Ni2AlSb [Pmn2_1] by MACE-MPA-0 (machine-learned potential) (remark: doubtful: it relaxed to a cell whose proportions differ from the given one's by over 8%) -> enthalpy of formation -0.33 eV/atom
ScGa2AlN4 [P-42m] by revTPSS -> enthalpy of formation -0.93 eV/atom
ScGa2Al3N6 [Cm] by GGA-PBEsol -> mean distance between the scandium site and the 4 closest atoms 2.090 Å
InGa2Al3N6 [P3m1], +1.12% shear strain between [1-100] and [0001] by MACE-MPA-0 (machine-learned potential) -> energy relative to the unstrained structure 0.335 meV per atom, stress in shear 0.811 GPa
rutile germanium dioxide, +1.5% biaxial strain in the (001) plane, other dimensions held by GGA-PBE -> average nearest-neighbor distance 1.906 Å, distance from germanium to the closest atom in its first coordination shell 1.906 Å, maximum distance from Ge to its first-shell neighbors 1.987 Å
ordered Hf0.5Ti0.5B2 [P6/mmm] by LAK -> volume per atom 9.3 A^3/atom
ordered Mg0.75Zn0.25O [Cmmm], +2.4% biaxial strain in the (001) plane by GGA-PBE (remark: without LO-TO splitting) -> top zone-centre optical mode 517 cm⁻¹
CeZr [R-3m], +0.5% biaxial strain in the (0001) plane by SevenNet-0 (machine-learned potential) -> volume per atom 25.2 A^3/atom
NbTi2VS8 [P2/m] by SevenNet-0 (machine-learned potential) -> volume per atom 19.2 A^3/atom
CdSnO3 (cadmium metastannate) [C2/m], -1.2% biaxial strain in the (001) plane by GGA-PBEsol -> energy relative to the unstrained structure 1.729 meV per atom, mean in-plane stress (negative in compression) -1.463 GPa
wurtzite indium phosphide, -0.8% uniaxial strain along [1-100] by GGA-PBEsol -> a-axis lattice constant 4.128 Å, length of lattice vector c 6.818 Å, density 4.785 g/cc, average nearest-neighbor distance 2.537 Å, distance from phosphorus to the closest atom in its first coordination shell 2.537 Å, maximum distance from P to its first-shell neighbors 2.550 Å; vs experimental value: InP (P63mc): a = 4.142, c = 6.801 Å (nanostructure, X-ray diffraction); unstrained InP (F-43m): density = 4.787 g/cm³ (300 K)
Ni2HfMnO6 [R3] by PET-OMat-S (machine-learned potential) (remark: not the ground state) -> stiffness matrix element C44 80.46 GPa, Poisson's ratio (Hill) 0.292, v_L (polycrystal) 6.230 km/s, shear sound speed (polycrystalline) 3.377 km/s, elastic-constant Debye temperature T_D 509.8 K
gamma-TiCu by SevenNet-l3i5 (machine-learned potential) -> lowest zone-centre optic mode frequency (negative when imaginary) 153.6 cm⁻¹
RbVNiO6 [Imma] by LDA (remark: doubtful) -> total magnetic moment per atom 0.11 Bohr magnetons per atom
ordered ScTa0.5Nb0.5N2 [P3m1], at 10 GPa by r²SCAN -> computed band gap 0.00 eV
CdHgZn2Se4 [P3m1], +2% biaxial strain in the (11-20) plane by RPBE (remark: doubtful: the gap is so narrow that the bands may be crossed or inverted) -> computed minimum direct energy gap 0.078 eV
Ni3Ag3Al2 [Pmm2], +2% biaxial strain in the (001) plane by GGA-PBE -> a-axis lattice constant 4.431 Å, b-axis length 5.632 Å, length of lattice vector c 4.627 Å, density 7.962 g/cc, average nearest-neighbor distance 2.639 Å, distance from nickel to the closest atom in its first coordination shell 2.556 Å
LiIn3 [Pm-3m], on the lattice of YIn3 by PW91 -> G_H 7.09 GPa, isotropic Young's modulus in the Voigt–Reuss–Hill (VRH) scheme 19.45 GPa, stiffness matrix element C11 36.62 GPa, stiffness matrix element C12 19.59 GPa, stiffness matrix element C44 6.27 GPa, Poisson's ratio (Hill) 0.372
MoSeTe [P-3m1], -1.2% biaxial strain in the (0001) plane by rev-vdW-DF2 -> computed minimum direct energy gap 1.337 eV
ordered In0.75Ga0.25P [P-43m], +2.4% biaxial strain in the (111) plane, other dimensions held by GGA-PBE -> average nearest-neighbor distance 2.509 Å, distance from indium to the closest atom in its first coordination shell 2.591 Å, maximum distance from In to its first-shell neighbors 2.616 Å
Pb2ZrRuO6 [Pmm2] by GGA-PBE (remark: doubtful) -> enthalpy of formation -1.71 eV/atom
ordered ZrS1.5Se0.5 [P3m1] by PBE+D3(BJ) -> volume per atom 22.1 A^3/atom
ScMg2TaS6 [Fm-3m] by GGA-PBE -> volume per atom 22.9 A^3/atom
Ce2YScO6 [P3m1], +3% shear strain between [0001] and [1-100] by GGA-PBEsol -> average nearest-neighbor distance 2.223 Å, distance from oxygen to the closest atom in its first coordination shell 2.020 Å, maximum distance from O to its first-shell neighbors 3.043 Å